Computed values

[HSE06@PBE] Sb2Se2Te, atomically thin sheet: computed smallest direct gap = 1.288 eV
[r2SCAN] rhombohedral HgPbO3 (space group R-3c) (remark: doubtful: it includes the strain energy of another functional's geometry): formation energy = -0.74 eV per atom
[optB88-vdW] rhombohedral Pb2CGe (space group R3m) (remark: doubtful: it includes the strain energy of another functional's geometry): formation energy = 1.01 eV per atom
[r2SCAN] trigonal InAlSbAs (space group P3m1), (3,3) superlattice: density = 4.875 g/cm³, mean distance to the nearest neighbour = 2.614 Å, lattice constant a = 4.315 Å, lattice constant c = 21.45 Å, mean distance from As to its 4 nearest neighbours = 2.604 Å, mean distance from Sb to its 4 nearest neighbours = 2.716 Å
[PBEsol] CoPdNi2Ge2Si2 (space group Pm), 2 + 2 superlattice: density = 7.714 g/cm³, mean distance to the nearest neighbour = 2.316 Å, lattice constant a = 5.860 Å, lattice constant b = 3.331 Å, lattice constant c = 10.68 Å, β of the conventional cell = 90.20 °
[PBE+D3] SbBiSeTe2, sheet, two layers, parallel, Te over Se (remark: doubtful): electron affinity = 4.62 eV
[HSE06@PBE] WSe2, sheet, two layers, turned 180°, Se over Se: electron affinity = 3.27 eV
[PBEsol] orthorhombic Mg2ZnCdHg2Te6 (space group Pmm2), (1,1) superlattice: volume = 33.0 Å³ per atom
[PBEsol] trigonal Al3PAsSb (space group P3m1): formation energy = -0.32 eV per atom
[PET-MAD-S 1.6 (machine-learned potential)] TaNbMo2As4 (space group P-1), 2 + 2 superlattice: formation energy = -0.46 eV per atom
[RPBE] InS, atomically thin sheet, 180°-twisted bilayer with S in the hollow position: computed band gap = 1.43 eV
[PBE] Li2BrCl (space group R-3m), 2 + 2 superlattice: density = 2.824 g/cm³, mean distance to the nearest neighbour = 2.656 Å, lattice constant a = 3.776 Å, lattice constant c = 36.94 Å, mean distance from Cl to its 6 nearest neighbours = 2.623 Å, mean distance from Br to its 6 nearest neighbours = 2.715 Å
[LDA] GeSe2, atomically thin sheet, bilayer, parallel stacking, Se above subsurface Se: density of states within about 0.2 eV of the Fermi level = 0.278 states/eV per atom
[PBE] monoclinic ZrTiSiGe (space group Pm), (1,1) superlattice: formation energy = -0.75 eV per atom
[PBE] tetragonal ordered AlSb0.5As0.5 (space group P-4m2), (4,4) superlattice: mean electron effective mass = 0.43 electron masses
[PBE] anatase HfO2 (space group I41/amd): static dielectric constant = 13.4 [lab value: HfO2 (phase not stated): static permittivity 25 (gate dielectric)]
[r²SCAN+D3(BJ)] TaS2, atomically thin sheet, bilayer, one layer rotated by 180°, S directly above Ta: lattice constant a = 3.369 Å, mean distance to the nearest neighbour = 2.466 Å, height between the outermost atoms = 9.064 Å, spacing of the two layers' centres = 6.030 Å
[PBE] anatase-type ZrO2 (space group I41/amd): volume = 14.6 Å³ per atom [lab value: ZrO2 (P21/c): volume 11.74 Å³/atom (diffraction)]
[PBE+D3(BJ)] Bi3N4, atomically thin sheet: lattice constant a = 3.516 Å, mean distance to the nearest neighbour = 2.315 Å, height between the outermost atoms = 8.183 Å
[PBEsol] trigonal TaNbCN (space group P3m1), (1,1) superlattice: density = 11.37 g/cm³, mean distance to the nearest neighbour = 2.228 Å, lattice constant a = 2.978 Å, lattice constant c = 5.702 Å, mean distance from N to its 6 nearest neighbours = 2.242 Å, mean distance from C to its 6 nearest neighbours = 2.225 Å
[rVV10] ScGe2SbS5, atomically thin sheet, 180°-twisted bilayer with S directly above non-interfacial S: binding energy of the two layers = 0.344 J/m²
[GW (G₀W₀@PBE)] rhombohedral LaYAl2O6 (space group R32), (1,1) superlattice: computed band gap = 6.89 eV
[PW91] CoNiAgCuSn4 (space group P2/m), 1 + 1 superlattice: density of states within about 0.4 eV of the Fermi level = 0.520 states/eV per atom
[MACE-MPA-0 (machine-learned potential)] rhombohedral Bi2AlRuO6 (space group R3), (1,1) superlattice: volume = 12.2 Å³ per atom